Computed values

Y2Sc3In2N7 (space group R3m, no. 160), -4.5% biaxial strain in the (0001) plane by DFT-PBEsol → average volume per atom 12 A^3/atom
Ti2Mg (space group C2/m, no. 12) by MS-B86bl → average volume per atom 19 A^3/atom
Ti5Ga (space group Cmmm), +2% uniaxial strain along [001] by DFT-PBEsol → average volume per atom 16 A^3/atom
CsInO2 (space group R-3m, no. 166) by DFT-r2SCAN (remark: doubtful) → reciprocal of the direction-averaged inverse hole effective mass 0.999 m₀
Mo2Al (space group P63/mmc) by SevenNet-l3i5 (machine-learned potential) → average volume per atom 15 A^3/atom
Ti6NiAs2 (space group P-62m, no. 189) by r²SCAN+SOC → electronic density of states near the Fermi level (within about 0.2 eV) 0.749 states/eV per atom
Heusler TiNi2Ga (space group Fm-3m) by DFT-PBEsol → electronic density of states near the Fermi level (within about 0.2 eV) 0.832 states/eV per atom, avg. Fermi velocity v_F 2.755 10⁵ m/s
ilmenite-type LiNbO3 (space group R-3), +4.5% shear strain between [1-100] and [11-20] by HISS (remark: without LO-TO splitting) → highest Γ-point phonon frequency 835 1/cm; vs measured: unstrained LiNbO3 (R-3): highest zone-centre phonon 738 cm⁻¹ (powder, Raman scattering)
CaPdBi2O6 (space group R3, no. 146), on the lattice of SrPdBi2O6 by DFT-r2SCAN (remark: without LO-TO splitting) → highest Γ-point phonon frequency 614 1/cm
PtCu2Al (space group P2/m, no. 10) by PET-OMAD-S (machine-learned potential) → bulk modulus K 167 GPa
body-centered cubic sulfur(VI) fluoride, at 8 GPa by PBEsol+D3(BJ) → lowest zone-center optical phonon frequency (negative if imaginary) -93.50 1/cm
KInO2 (space group R-3m, no. 166) by GW (G₀W₀@r²SCAN) → calculated bandgap 4.0 eV